First-principles data

Q: What does DFT-PBEsol give for MnTi₂CN₂ (space group P3m1, no. 156)?
A: The enthalpy of formation is -1.17 eV atom⁻¹.

Task: estimate the MACE-MPA-0 (machine-learned potential) result for La2RuAlO6 (space group I4/m).
Answer: cell volume per atom 11.9 Å³/atom

Task: estimate the DFT-r2SCAN result for Ti₂PbBaO₆ (space group Pmm2, no. 25) (+1% uniaxial strain along [001]) (remark: doubtful).
Answer: harmonic average of the effective mass of holes over crystal directions 0.907 m_0

Q: What does DFT-PBEsol give for rutile hafnia (space group P4₂/mnm, no. 136)?
A: The computed smallest direct gap is 3.888 eV.
As measured, HfO2 (phase not stated) has a smallest direct gap of 5.9 eV.

Task: estimate the DFT-PBE result for Al₂Cs₂SO₃ (space group R3̄m, no. 166) (-0.75% biaxial strain in the (0001) plane).
Answer: conduction-band effective mass 0.34 m_0

Q: What does PBE+U give for Na4CuFeF8 (space group I4/mcm)?
A: The a-axis lattice constant is 5.823 angstrom and the lattice parameter c is 23.25 angstrom.

Q: What does DFT-r2SCAN give for Ta₂NbHf₂C₅ (space group Imm2, no. 44) (+0.75% shear strain between [100] and [001])?
A: The ΔE vs. the undeformed cell is 0.543 meV atom⁻¹ and the shearing stress is 1.988 GPa.

Q: What does DFT-PBE give for Pt2Fe3 (space group I4/mmm)?
A: The magnetization M is 1.82 Bohr magnetons per atom.

Task: estimate the DFT-HSE06 result for SnWS₄ (space group P6̄m2, no. 187) (-2.4% biaxial strain in the (0001) plane).
Answer: computed band-gap energy 0.79 eV

Task: estimate the SevenNet-l3i5 (machine-learned potential) result for TaMoIn6 (space group P4/mmm).
Answer: minimum optical phonon frequency ω_min at the Γ point (imaginary modes negative) -47.54 1/cm

Q: What does DFT-r2SCAN give for Tl₄Ag (space group Im3̄m, no. 229) (at 2 GPa) (remark: doubtful)?
A: The DOS near EF (about ±0.2 eV) is 0.439 states/eV per atom.

Task: estimate the DFT-PBEsol result for AlGaInSb₃ (space group P3m1, no. 156).
Answer: minimum optical phonon frequency ω_min at the Γ point (imaginary modes negative) 33.30 1/cm

Q: What does SevenNet-0 (machine-learned potential) give for hcp silver (started as hcp)?
A: The cell volume per atom is 18.1 Å³/atom.
As measured, it has a volume of 17.81 Å³/atom (diffraction).

Q: What does GFN1-xTB (tight binding) give for ZnW₆SiSe₆ (space group P6̄, no. 174) (at 6 GPa)?
A: The DOS near EF (about ±0.4 eV) is 0.237 states/eV per atom.

Q: What does DFT-r2SCAN give for LuAl3O6 (space group R3)?
A: The harmonic average of the effective mass of holes over crystal directions is 2.450 m_0, the modulus of rigidity (Hill average) is 113.9 GPa, the Hill Young's modulus EH is 289.4 GPa, the C11 is 409.8 GPa and the C12 is 174.7 GPa.

Q: What does DFT-PBEsol give for ordered Ge₀.₁₂₅Si₀.₈₇₅C (space group P3m1, no. 156)?
A: The computed band-gap energy is 1.86 eV.

Task: estimate the CHGNet 0.3.0 (machine-learned potential) result for SrRuO₃ (SRO) (space group Imma, no. 74) (+1.5% biaxial strain in the (001) plane).
Answer: ΔE vs. the undeformed cell 3.002 meV atom⁻¹ and avg. in-plane stress (+ = tension) 2.551 GPa

Q: What does DFT-r2SCAN give for GaLaLi₂ (space group Fm3̄m, no. 225) (remark: doubtful)?
A: The DOS near EF (about ±0.2 eV) is 0.246 states/eV per atom.

Q: What does DFT-r2SCAN give for ScK₂BO₄ (space group F4̄3m, no. 216) (remark: doubtful)?
A: The harmonic average of the effective mass of holes over crystal directions is 1.715 m_0.

Q: What does PBE+D3 give for hexagonal H₄NF?
A: The B0 is 35 GPa.

Q: What does GW (G0W0 from PBE) give for zincblende gallium nitride (at 6 GPa)?
A: The computed smallest direct gap is 2.984 eV.
Measurements on GaN (zinc-blende, F-43m) at ambient pressure find a band gap of 3.27 eV (approximate value).

Task: estimate the DFT-PBEsol result for Ti₇C₂N₅ (space group C2/m, no. 12) (C2/m order with 43% unlike pairs).
Answer: DOS near EF (about ±0.4 eV) 0.341 states/eV per atom and energy difference ΔE with respect to the C2/m arrangement having 52% dissimilar-atom pairs 3.559 meV atom⁻¹

Q: What does PBE+U give for FeCuLi₂F₇ (space group Imma, no. 74)?
A: The a-axis lattice constant is 7.320 angstrom, the lattice parameter b is 10.40 angstrom and the lattice parameter c is 7.015 angstrom.

Task: estimate the PBE+D3(BJ) result for Bi₂SSeTe (space group R3m, no. 160).
Answer: computed smallest direct gap 0.787 eV

Task: estimate the DFT-PBEsol result for ordered Si₀.₅Sn₀.₅ (space group Imm2, no. 44) (+2% uniaxial strain along [100]).
Answer: cell volume per atom 27.1 Å³/atom

Q: What does DFT-PBE give for LiAuB2C2 (space group P-3m1)?
A: The density is 5.524 g/cm^3, the mean NN distance is 1.888 angstrom, the a-axis lattice constant is 2.719 angstrom, the lattice parameter c is 11.71 angstrom and the average Au-site bond length (18 nearest neighbors) is 3.843 angstrom.

Q: What does PBE0 give for CuK₂Sb (space group Cmcm, no. 63) (-2% biaxial strain in the (001) plane)?
A: The computed smallest direct gap is 2.607 eV.

Task: estimate the DFT-PBEsol result for BiSn₂Cu₇Ag₂ (space group P3m1, no. 156).
Answer: computed band-gap energy 0.00 eV

Task: estimate the DFT-PBE result for RuHfSr₂O₆ (space group P4/mmm, no. 123) (-1.6% biaxial strain in the (100) plane).
Answer: avg. in-plane stress (+ = tension) -5.298 GPa

Q: What does DFT-PBE give for TaBiCa₃O₇ (space group I4mm, no. 107) (remark: doubtful: the gap is so narrow that the bands may be crossed or inverted)?
A: The computed smallest direct gap is 0.038 eV.

Q: What does DFT-PBEsol give for TaNbRu2 (space group P4/mmm) (-1.5% biaxial strain in the (100) plane)?
A: The lattice parameter c is 6.727 angstrom, the density is 12.89 g/cm^3, the mean NN distance is 2.686 angstrom, the shortest Nb–neighbor distance in the first coordination shell is 2.787 angstrom, the largest Nb–ligand distance in the first coordination shell is 3.065 angstrom and the strain perpendicular to the (100) plane is 1.488 %.

Task: estimate the WC result for PbTiO₃ (PTO) (space group P4mm, no. 99) (+3.6% biaxial strain in the (100) plane, other dimensions held).
Answer: computed band-gap energy 1.73 eV